| formula | symmetry | functional | remark | result | experimental value |
|---|---|---|---|---|---|
| B33 HfPt | - | r2SCAN | - | cell volume per atom 19 A^3/atom | HfPt (Pm-3m): volume 16.85 Å³/atom (diffraction) |
| Cr$_{2}$N | No. 162 | LAK | - | local spin moment on Cr 2.25 μB | - |
| EuMnO3 | Pnma | PBE+U | - | bulk modulus B$_{0}$ 143 GPa | bulk modulus 170 GPa (orthorhombic perovskite, 300 K, synchrotron powder XRD in diamond anvil cell) |
| ZrSeS | No. 156 | revTPSS | - | enthalpy of formation -1.5 eV per atom | - |
| rhombohedral CsGeBr$_{3}$ | No. 160 | RPBE | it relaxed far from the starting structure | enthalpy of formation -1.1 eV per atom | - |
| RuO$_{2}$ | No. 205 | r2SCAN | - | cell volume per atom 10 A^3/atom | RuO2 (P42/mnm): volume 10.45 Å³/atom (diffraction) |
| TiOCl | No. 59 | MS2 | - | enthalpy of formation -2.5 eV per atom | formation enthalpy -184.2 kcal/mol (298 K) |
| scheelite LiLuF$_{4}$ | - | vdW-DF3-opt2 | - | isotropic modulus of rigidity 35.0 GPa; isotropic Young's modulus 92.8 GPa; polycrystalline Poisson's ratio ν 0.328; C11 134 GPa; C12 56.5 GPa; C13 65.6 GPa | - |
| GdScO3 | Pnma | PBE0 | - | a-axis length 5.739 Å; length of lattice vector b 7.951 Å; unit-cell parameter c 5.478 Å | a = 5.745, b = 7.929, c = 5.481 Å (diffraction, on the paper's own axes) |
| CsCl-type ZrCo | - | optB86b-vdW | - | cell volume per atom 16 A^3/atom | volume 16.09 Å³/atom (diffraction) |
| alpha-BiB3O6 | C2 | B3LYP | it relaxed far from the starting structure | isotropic modulus of rigidity 27.1 GPa; isotropic Young's modulus 69.4 GPa; polycrystalline Poisson's ratio ν 0.278; C11 169 GPa; C12 71.2 GPa; C13 60.9 GPa | - |
| antifluorite Na$_{2}$S | - | vdW-DF2 | - | C33 54.1 GPa; C44 18.0 GPa; C66 18.0 GPa | C44 21.3 GPa (antifluorite) |
| RuSe2 | Pa-3 | PBE0 | - | cell volume per atom 17 A^3/atom | volume 17.42 Å³/atom (diffraction) |
| ε-FeSi | No. 198 | LDA | - | C33 438 GPa; C44 171 GPa; C66 171 GPa | C44 125.2 GPa (single crystal, 300 K) |
| La$_{3}$LuSe$_{6}$ | No. 58 | r2SCAN | - | enthalpy of formation -2.3 eV per atom | - |
| WCoBa2O6 | Fm-3m | r²SCAN, with PBEsol+U's ε∞ | - | ε(0) 24 | Ba(Co0.5W0.5)O3 (alloy, Fm-3m): static permittivity 19 (ceramic, at microwave frequency) |